compound	symmetry	system	theory	remark	result	experimental value
Ag1 Mg1 P1	F-43m	-	DFT (LDA)	-	enthalpy of formation -0.21 eV per atom	-
AgAl	P3m1	-	DFT-PBEsol	doubtful	DOS near E_F (about ±0.2 eV) 0.306 states/eV per atom; mean carrier speed at the Fermi energy 7.234 10⁵ m/s	-
body-centered cubic Mo	-	-	PET-MAD-S 1.6 (machine-learned potential)	-	V/N 15.8 Å³/atom	volume = 15.57 Å³/atom (diffraction)
gamma-Mg2GeO4	-	+0.75% (001) biaxial strain	HSE06@PBE	-	calculated E_gap 5.05 eV	Mg2GeO4 (spinel, Fd-3m): optical gap = 5.1 eV (film, spectroscopic ellipsometry)
beta-Sn	-	4.5 GPa	DFT-PBEsol	-	incompressibility 77 GPa	Sn (I41/amd) at ambient pressure: bulk modulus = 53 GPa
NaCl-type LiBr	-	-	DFT-PBEsol	-	longitudinal wave velocity of the polycrystalline aggregate 3.868 km/s; polycrystalline transverse sound velocity 2.291 km/s; Debye temperature derived from elastic moduli 279.3 K	longitudinal speed of sound = 3.62 km/s (at 298 K), transverse speed of sound = 2.072 km/s (NaCl structure, polycrystal, derived from elastic constants and density, VRH average), Debye temperature = 274 K (NaCl structure, 0 K, from elastic constants, low-temperature limit)
WSiAs	P4/nmm	-	DFT-PBE	-	V/N 15.6 Å³/atom	-
I1 Na1 S4	I41/amd	-	DFT-r2SCAN	-	V/N 29.4 Å³/atom	-
ZrSiO4	I41/amd	at 10 GPa	DFT-PBEsol	-	volumetric strain -4.052 %	-
zinc-blende SiGe	-	1.5 GPa	mBJ	-	electron band mass 0.29 m₀	-
cubic TiC	-	-	DFT-PBEsol	-	incompressibility 267 GPa	bulk modulus = 241 GPa (single crystal, 298 K)
1T-SnSe2	-	-	HSE06@PBE	-	calculated lowest direct bandgap 1.402 eV	smallest direct gap = 1.62 eV (CdI2 type, single crystal, 300 K, forbidden direct transitions, optical absorption edge)
Al2 Ir1 Ti1	I-4m2	-	DFT-r2SCAN	without LO-TO splitting	highest optical phonon frequency at Γ 380 cm-1	-
L12 Pt3Ag	Pm-3m	-	MACE-MPA-0 (machine-learned potential)	-	lowest q = 0 optical phonon frequency ν_opt (minus sign if imaginary) 101.1 cm-1	-
Ba1 Ge1 H1 Sc1	P-6m2	-	MS2	-	enthalpy of formation -0.61 eV per atom	-
C1 Ca1 N2	R-3m	4 GPa	PET-OMat-S (machine-learned potential)	-	V/N 14.1 Å³/atom	C1 Ca1 N2 (R-3m) at ambient pressure: volume = 14.54 Å³/atom (diffraction)